monoclinic Si2S3O (C2, no. 5), +3% biaxial strain in the (010) plane by PBEsol => volume 21.1 Å³/atom
tetragonal Cu2AuZn3 (P4/mmm, no. 123) by PET-OMAD-S (machine-learned potential) (remark: doubtful: it relaxed to a cell whose proportions differ from the given one's by over 8%) => formation energy -0.14 eV/atom
Ag2CdSnSTe3 (Cm), -3% uniaxial strain along [010] by HSE06 => calculated band gap 0.41 eV
rhombohedral Ga5PAsSb3 (R3m, no. 160), +0.8% biaxial strain in the (10-10) plane by PBEsol (remark: without LO-TO splitting) => highest zone-center phonon frequency 333 cm-1
monoclinic InAlB2P4 (Pm, no. 6) by PET-OMat-S (machine-learned potential) => lowest optical phonon at the zone centre (negative if imaginary) 57.23 cm⁻¹
monoclinic B3AlSb4 (Pm, no. 6) by HISS => volume 20.3 Å³/atom
D022 niobium trialuminide, -1.5% uniaxial strain along [100] by HSE06 => density of states within about 0.2 eV of the Fermi level 0.111 states/eV per atom, energy relative to the unstrained cell 2.539 meV/atom, uniaxial stress, positive in tension -3.485 GPa
orthorhombic Ga3As2Sb (Pmn21, no. 31) by HSE06 => calculated smallest direct gap 0.626 eV
Y2MnZnC (P4/mmm) by PBEsol => density of states within about 0.4 eV of the Fermi level 0.774 states/eV per atom, spin polarisation near the Fermi level -43.76 %, largest spin moment on one atom 1.017 μB
triclinic In2AlGaB2P6 (P1, no. 1) by PET-OMat-S (machine-learned potential) => volume 18.9 Å³/atom
CdO (F-43m) by TPSSh => calculated smallest direct gap 0.489 eV; vs measured: CdO (rock salt, Fm-3m): smallest direct gap = 2.3 eV
tetragonal magnesium germanium nitride (MgGeN2) (I-42d, no. 122) by PBEsol => calculated band gap 2.59 eV; vs measured: MgGeN2 (Pna21): band gap = 4.28 eV (film, optical transmittance)
tetragonal Fr2ZnF5 (P4/mmm, no. 123), +2% uniaxial strain along [110] by TM (remark: doubtful: the average over energy may be far from the value at the Fermi level itself, and can even change the other way) => density of states within about 0.2 eV of the Fermi level 0.891 states/eV per atom
monoclinic Al4O4I3Br (Cm, no. 8) by LDA => volume 18.5 Å³/atom
orthorhombic Ti2TaNbC4 (Pmm2, no. 25) by MACE-MPA-0 (machine-learned potential) => formation energy -0.79 eV/atom
orthorhombic LiAgS (Cmme, no. 67) by BLYP+D3(BJ) => volume 17.9 Å³/atom
cubic CrNi3S4 (P-43m, no. 215) by MACE-MPA-0 (machine-learned potential) => lowest optical phonon at the zone centre (negative if imaginary) 73.79 cm⁻¹
cubic Li2SrOsO6 (Fm-3m, no. 225) by PBEsol => formation energy -1.45 eV/atom
trigonal Pb3Sn3S2Se4 (P-3m1, no. 164) by PBEsol (remark: without LO-TO splitting) => highest zone-center phonon frequency 225 cm-1
trigonal Al6PAs2Sb3 (P3m1, no. 156), +1.5% biaxial strain in the (0001) plane by r2SCAN (remark: without LO-TO splitting) => highest zone-center phonon frequency 423 cm-1
tetragonal Al4NPAs2 (P-42m, no. 111), -2% biaxial strain in the (001) plane by HSE06 => strain normal to the (001) plane 1.877 %
Ag2CdGeS2TeSe (P1) by MS2 (remark: doubtful: it includes the strain energy of another functional's geometry) => formation energy -0.23 eV/atom
tetragonal Hf3Si2 (P4/mbm, no. 127), -1% biaxial strain in the (110) plane by HSE06 => calculated band gap 0.00 eV
monoclinic HgSc2Se2Te2 (C2, no. 5), +3% biaxial strain in the (001) plane, other dimensions held by r2SCAN => lowest optical phonon at the zone centre (negative if imaginary) 19.34 cm⁻¹, mean electronic relative permittivity 6.772, long-wavelength refractive index (mean over directions) 2.602
trigonal Mg2Zn2S3Se (P3m1, no. 156), +2% uniaxial strain along [11-20], other dimensions held by PBEsol => energy relative to the unstrained cell 2.523 meV/atom, uniaxial stress, positive in tension 1.838 GPa
rhombohedral MgCd4SSe4 (R3m, no. 160) by r²SCAN+rVV10+SOC => mean electron effective mass 0.13 m_e
hexagonal InRuAs (P-62m, no. 189) by LDA => density of states within about 0.2 eV of the Fermi level 0.724 states/eV per atom
In3AlN4 (P-43m), +1% biaxial strain in the (001) plane by PBEsol => volume 14.1 Å³/atom
monoclinic MgBi2F8 (C2/m, no. 12) by optB86b-vdW => volume 14.2 Å³/atom
tetragonal KSe8 (I4/mmm, no. 139) by HSE06 (remark: without LO-TO splitting) => highest zone-center phonon frequency 385 cm-1
cubic carbon (C) (Fd-3m, no. 227), +2.25% shear strain between [001] and [110] by N12 => lowest optical phonon at the zone centre (negative if imaginary) 1266 cm⁻¹, mean electronic relative permittivity 6.490, long-wavelength refractive index (mean over directions) 2.547; vs measured: unstrained C (diamond, Fd-3m): electronic permittivity = 5.7 (square of refractive index), refractive index = 2.417 (visible light)
hexagonal iron monogermanide, -1.2% uniaxial strain along [1-100] by rev-vdW-DF2 => net magnetic moment 0.69 μB/atom; vs measured: unstrained FeGe (cubic B20, P213): saturation moment per atom = 0.5 μB